First-principles data

Ta2NbBiO10 (Pm) was studied in DFT-r2SCAN, where its atomic volume equals 14 A^3/atom.

Within PET-OMAD-S (machine-learned potential), Al3As3N8 (#174) (under 15 GPa pressure) is found to have an atomic volume of 11 A^3/atom.

demicheleite-(Br) (BiSBr) (Pnma) was studied in rVV10, where its atomic volume equals 28 A^3/atom. Experiment gives it a volume of 26.00 Å³/atom (diffraction).

HgPbAsBi (#160) was studied in DFT-PBE, where its atomic volume equals 37 A^3/atom.